Q: What does LDA give for SiSn (space group F-43m)?
A: The shear modulus (Hill average) is 39.86 GPa, the Young's modulus (Hill average) is 98.99 GPa, the elastic constant C11 is 101.8 GPa, the elastic constant C12 is 44.93 GPa, the elastic constant C44 is 49.96 GPa and the Poisson's ratio (Hill average) is 0.242.

Q: What does BLYP give for platinum at the nickel position in Mo6RuNi (space group No. 200) (1 out of 4)?
A: The density of states within about 0.4 eV of the Fermi level is 1.110 states/eV per atom.

Q: What does PBEsol give for Mg2CdC3N6 (space group No. 12)?
A: The mean electronic relative permittivity is 3.825 and the long-wavelength refractive index (mean over directions) is 1.956.

Q: What does WC give for ZrVSi2(100) (space group No. 31) (slab thickness = 7.3 Å)?
A: The density of states within about 0.2 eV of the Fermi level is 0.846 states/eV per atom.

Task: estimate the LDA result for rocksalt TiN(001) (space group No. 225) (slab thickness = 4.2 Å).
Answer: density of states within about 0.2 eV of the Fermi level 0.524 states/eV per atom

In experiments on MnBi2Te4 (R-3m), the band gap is 0.06 eV (film, 2 layers, 7 eV laser ARPES).
Task: estimate the HSE06 result for a sheet of MnBi2Te4 (space group R-3m) (2 layers).
Answer: calculated band gap 1.2 eV

Task: estimate the PBEsol result for GeSi2C2Sn(010) (space group No. 8) (slab thickness = 7.0 Å) (remark: doubtful: it includes the strain energy of another functional's geometry).
Answer: surface energy 1.4 J/m2

Task: estimate the SevenNet-0 (machine-learned potential) result for the (10-10) surface of CoAl (space group R-3m) (3.9 Å film).
Answer: surface energy 1.9 J/m2

Task: estimate the PBEsol result for BeOs2Si(110) (space group No. 225) (slab thickness = 8.1 Å).
Answer: mean distance to the nearest neighbour 2.446 Å, distance between the film's outermost nuclei 6.133 Å and shortest distance between two atoms 2.430 Å

Task: estimate the PET-OMat-S+D3(BJ) (machine-learned potential) result for K4NaCl5 (space group C2/m).
Answer: volume 29 Å³/atom

Q: What does r2SCAN give for zincblende Si0.5Ge0.5(110) (film thickness: 11.9 Å, termination: H)?
A: The electron affinity is 3.4 eV.

Experimentally, Ti (P63/mmc) has a mean surface energy of 1.7 J/m².
Q: What does MS2 give for α-Ti(0001) (space group No. 194) (slab thickness = 18.3 Å) (remark: doubtful: it includes the strain energy of another functional's geometry)?
A: The surface energy is 2.3 J/m2.